Simulation summary

In3GaAlP5 (No. 160)
functional: LAK
computed band gap E_g: 1.64 eV

wurtzite AlSb
functional: HSE06@PBE
computed band gap E_g: 1.59 eV
expt.: AlSb (F-43m): band gap 1.58 eV (indirect)

Cd2SeTe (No. 156)
functional: HSEsol
computed band gap E_g: 0.99 eV

Ga3ScAl2N6 (No. 157), (10-10) slab, film 14.5 angstroms in thickness
functional: DFT-PBEsol
computed band gap E_g: 2.32 eV

Sn2SSe (No. 166), (11-20) slab, film 8.3 angstroms in thickness
functional: DFT-r2SCAN
computed band gap E_g: 0.95 eV

SnSiO4, (010)-oriented slab, thickness ≈ 9 Å, indexed as {100} in the underlying tetragonal cell, Se substituted for the outermost O
functional: DFT-HSE06
computed band gap E_g: 1.58 eV

rutile GeO2 (P42/mnm)
functional: SCAN
computed band gap E_g: 1.72 eV
expt.: band gap 4.68 eV (rutile)

GeSi3O8 (No. 71)
functional: DFT-PBEsol
computed band gap E_g: 3.47 eV

GeSiO4 (C2221), (110) surface, 10.2 Å film
functional: HSE06@PBE
computed band gap E_g: 5.81 eV

BiSbSeTe2 (No. 160), nanosheet, 3L
functional: PBE+D3(BJ)
computed band gap E_g: 0.30 eV

Al2SeS (No. 160), nanosheet, 1L
functional: HSE06@PBE
computed band gap E_g: 2.83 eV

L12 CeAl3, (111) slab, film 9.9 angstroms in thickness
functional: DFT-r2SCAN
computed band gap E_g: 0.00 eV
expt.: bulk CeAl3 (P63/mmc): band gap 0 eV (a metal, no gap)